formula & space group & system & method & result & experiment \\
\hline
NdCdAsO & R-3m & - & r²SCAN & atomic volume 21 Å3/atom & - \\
Ag$_{4}$F$_{3}$ & #164 & - & r2SCAN+rVV10 & ΔH$_{f}$ -1.0 eV/atom & - \\
trihafnium tetranitride & #74 & - & GGA-PBEsol & density ρ 10.75 g/cm³; E$_{compound}$ − E$_{competing}$ phases 40 meV per atom & Hf3N4 (cubic (c-Hf3N4), I-43d): density = 13.06 g/cm³ \\
SrSc$_{2}$Se$_{4}$ & #10 & nonmagnetic calculation & HSEsol & calculated smallest direct gap 1.48 eV; density ρ 4.43 g/cm³ & - \\
BaThRh$_{2}$ & #59 & - & r²SCAN & atomic volume 27 Å3/atom & - \\
Ta$_{2}$CSeS & #150 & - & r2SCAN+rVV10 & density ρ 9.48 g/cm³; E$_{compound}$ − E$_{competing}$ phases 0 meV per atom; cohesive energy per atom 7.04 eV/atom & - \\
Yb$_{6}$Nb$_{13}$C$_{18}$ & #148 & interstitial H atom & r²SCAN & H binding energy (one added atom) 0.45 eV; ΔV on adding one H atom -0.6 Å^3; M$_{tot}$(host cell + one H atom) − M$_{tot}$(host cell) 0.00 μ_B & - \\
indium(II) selenide & #12 & interstitial H atom & r2SCAN+rVV10, against HSE06's band edges & donor energy level below the bottom of the conduction band 0.16 eV; energy of the defect's acceptor level (E$_{VBM}$ = 0) 1.23 eV; energy separation between the deepest defect level and the nearest band edge 0.16 eV; ΔE$_{form}$(H_i, q = +1) at the VBM 0.57 eV & - \\
zinc tin diphosphide & #8 & - & r²SCAN & r2SCAN electronic dielectric constant 10.81 & ZnSnP2 (sphalerite, F-43m): electronic permittivity = 8.3 \\
YHfTaO$_{6}$ & #19 & - & HSE & ΔH$_{f}$ -3.5 eV/atom & - \\
ZrTaC$_{2}$ & #166 & Cu at infinite dilution & r²SCAN & solution energy of Cu 2.30 eV; solution enthalpy ΔH$_{sol}$ of Cu at the solid solubility limit 2.30 eV; Cu-induced volume change per dopant atom 8.8 Å^3; heat of solution at saturation minus that from the element 0.00 eV & - \\
Mn$_{6}$Ga$_{2}$Al$_{5}$Sn & #129 & - & r²SCAN & atomic volume 15 Å3/atom & - \\
SrSc$_{3}$Os$_{2}$Ge & #129 & - & r²SCAN & density ρ 7.63 g/cm³; E$_{compound}$ − E$_{competing}$ phases 27 meV per atom; cohesive energy per atom 5.45 eV/atom; electronic density of states at the Fermi level N(E$_{F}$) 0.52 per eV per atom & - \\
Rh$_{2}$In$_{3}$ & #164 & - & GGA-PBEsol & atomic volume 19 Å3/atom & - \\
Ni$_{3}$Ga$_{2}$Sn & #187 & (0001) facet, nonmagnetic calculation & r²SCAN & specific surface energy 1.3 J/m² & - \\
BiPtTe & #156 & - & r²SCAN & density ρ 11.07 g/cm³; E$_{compound}$ − E$_{competing}$ phases -3 meV per atom; cohesive energy per atom 3.77 eV/atom; electronic density of states at the Fermi level N(E$_{F}$) 0.45 per eV per atom & BiPtTe (maslovite, Pa-3): density = 11.81 g/cm³ \\
AgCu$_{2}$SbSe$_{4}$ & #121 & - & r2SCAN+rVV10 & density ρ 5.87 g/cm³; E$_{compound}$ − E$_{competing}$ phases 25 meV per atom; cohesive energy per atom 3.30 eV/atom; electronic density of states at the Fermi level N(E$_{F}$) 0.05 per eV per atom & - \\
ordered Mg$_{0.5}$Zn$_{0.5}$S & #122 & - & G0W0 with spin-orbit coupling & calculated band gap 4.6 eV & - \\
Mg$_{2}$TlSn$_{2}$As$_{5}$ & #1 & (100) facet & r²SCAN & specific surface energy 0.6 J/m² & - \\
ordered Ga$_{0.5}$Al$_{1.5}$O$_{3}$ & #33 & - & HSE & calculated smallest direct gap 5.90 eV & Ga0.5Al1.5O3 (alloy, R-3c): band gap = 7.88 eV (film, XPS energy-loss onset) \\
Ca$_{2}$CuO$_{2}$Br & #166 & - & HSE & ΔH$_{f}$ -2.2 eV/atom & - \\
PbAs2O6 & P21/m & - & G0W0 with spin-orbit coupling & calculated band gap 5.3 eV & - \\
HfTa$_{3}$N$_{6}$ & #11 & (30$\bar{1}$) facet & r²SCAN & specific surface energy 1.1 J/m² & - \\
CsYTa$_{2}$O$_{7}$ & #26 & - & HSE & calculated smallest direct gap 4.97 eV; calculated band-gap energy (incl. SOC) 4.88 eV; density ρ 7.01 g/cm³; E$_{compound}$ − E$_{competing}$ phases 26 meV per atom & - \\